PBE run on ZrWN2 (zirconium tungsten nitride) [No. 174], -1% biaxial strain in the (10-10) plane finished: density of states within about 0.4 eV of the Fermi level = 0.160 states/eV per atom, energy relative to the unstrained cell = 4.183 meV/atom, mean in-plane stress, positive in tension = -5.575 GPa
PBE run on H4MgO2Cl2 [No. 12] finished: mean distance from the Mg site to its 2 nearest neighbours = 2.044 Å
LDA run on PtK2SeS [No. 47] (remark: without LO-TO splitting) finished: top optical phonon = 347 cm-1
r2SCAN run on InGaP2 (indium gallium phosphide) [No. 31], -2.25% biaxial strain in the (001) plane (remark: without LO-TO splitting) finished: top optical phonon = 381 cm-1; vs experimental value: unstrained InGaP2 (alloy, F-43m): highest zone-centre phonon 372 cm⁻¹ (infrared transmission)
PBE run on CuMnSe2 (copper manganese selenide) [No. 166] finished: density of states within about 0.2 eV of the Fermi level = 0.269 states/eV per atom, mean Fermi velocity = 6.781 10⁵ m/s, spin polarisation near the Fermi level = 93.86 %, largest spin moment on one atom = 3.921 μB
LDA run on orthorhombic MgSiN2, on the lattice of MnSiN2 finished: hole mass (harmonic mean over directions) = 1.417 m_e
WC run on dhcp Al finished: density of states within about 0.2 eV of the Fermi level = 0.414 states/eV per atom, mean Fermi velocity = 12.61 10⁵ m/s
PBEsol run on cubic BaZrO3 [Pm-3m], started as Amm2 finished: energy relative to the Pm-3m structure = 0.00 meV/atom
PBEsol run on Pb4Te3Se [No. 221], on the lattice of Ba4Te3Se (remark: without LO-TO splitting) finished: top optical phonon = 54 cm-1
PBEsol run on AuScHg2 [Fm-3m] finished: density of states within about 0.2 eV of the Fermi level = 0.360 states/eV per atom, mean Fermi velocity = 7.729 10⁵ m/s
HSE06@PBE run on In2GaAl2P5 (indium gallium aluminum phosphide) [No. 8], -1% biaxial strain in the (010) plane finished: computed smallest direct gap = 2.370 eV
HSE06 run on Ge3Si [R3m] finished: computed smallest direct gap = 0.902 eV
PBE run on Fe2Co3Cu3 [P-4m2] finished: energy of formation = 0.10 eV/atom
Stillinger-Weber (force field) run on Zn6STe5 [No. 8], +2% biaxial strain in the (010) plane finished: volume = 27.4 Å³/atom
PBE run on ScGaO3 (scandium gallium oxide) [No. 62], -0.75% uniaxial strain along [001] finished: longest distance from Ga to its first shell of neighbours = 2.073 Å, mean transverse strain = 0.256 %
r2SCAN run on CsCuFeF6 (cesium copper iron fluoride) [No. 15] finished: net moment = 0.00 μB/atom
vdW-DF2 run on InGaO3 (indium gallium oxide) [No. 148], -1.5% uniaxial strain along [11-20] finished: computed smallest direct gap = 1.555 eV; vs experimental value: unstrained InGaO3 (β-Ga2O3 type, C2/m): band gap 3.3 eV (approximate)
PBEsol run on WMoN2 [P-3m1], +3.6% biaxial strain in the (0001) plane finished: volume = 10.3 Å³/atom
PET-OMat-S (machine-learned potential) run on beta-BeO, -2% biaxial strain in the (001) plane finished: energy relative to the unstrained cell = 7.391 meV/atom, mean in-plane stress, positive in tension = -8.098 GPa
PET-OMat-S+D3(BJ) (machine-learned potential) run on Ga3AlP3As [R3m], -4.5% biaxial strain in the (11-20) plane finished: energy relative to the unstrained cell = 45.34 meV/atom, mean in-plane stress, positive in tension = -7.865 GPa
r2SCAN run on hexagonal-diamond Ge, +1.5% shear strain between [1-100] and [0001] finished: energy relative to the unstrained cell = 0.714 meV/atom, shear stress = 0.669 GPa
PBE+SOC run on Hf3Nb3Al2C4 (hafnium niobium aluminum carbide) [No. 156] finished: computed band gap = 0.00 eV
EAM (force field) run on Fe2CoPd intermetallic [No. 123] finished: bulk modulus = 156 GPa
PBE+D3(BJ) run on WMoSe2Te2 [P-6m2], +0.75% biaxial strain in the (0001) plane finished: energy relative to the unstrained cell = 1.368 meV/atom, mean in-plane stress, positive in tension = 1.399 GPa
r2SCAN run on wurtzite GaN, -1% biaxial strain in the (0001) plane (remark: without LO-TO splitting) finished: top optical phonon = 706 cm-1; vs experimental value: unstrained GaN (P63mc): highest zone-centre phonon 692 cm⁻¹ (300 K, inelastic x-ray scattering)
PBE run on C15 Co2Ta [No. 227], on the lattice of ZrCo2 finished: net moment = 0.17 μB/atom
r2SCAN run on Ta2Nb3C2N3 [Amm2], -1% biaxial strain in the (001) plane finished: longest distance from N to its first shell of neighbours = 2.286 Å, strain normal to the (001) plane = 0.604 %
optB88-vdW run on Ca2ZrPbO6 (calcium zirconium lead oxide) [No. 225] finished: mean electron mass = 0.38 m_e
PET-OMAD-S+D3(BJ) (machine-learned potential) run on Zn2Hg2S3Se [No. 6] finished: volume = 22.1 Å³/atom
B3PW91 run on InAlP2 (indium aluminum phosphide) [No. 115], +0.5% biaxial strain in the (001) plane finished: computed band gap = 2.77 eV; vs experimental value: Al0.5In0.5P (alloy, F-43m): smallest direct gap 2.61 eV (film, 6e+17 carriers per cm³, p-type cladding layer in laser structure, photoreflectance)
PBE+D3(BJ) run on NbMo3S8 (niobium molybdenum sulfide) [No. 44] finished: lattice constant a = 3.192 Å, lattice constant b = 23.85 Å, lattice constant c = 5.531 Å, density = 5.026 g/cm³, mean distance to the nearest neighbour = 2.409 Å, shortest distance from Nb to its first shell of neighbours = 2.435 Å
PET-OMat-S (machine-learned potential) run on In4PAs3 [No. 160], +4.5% biaxial strain in the (0001) plane finished: volume = 30.8 Å³/atom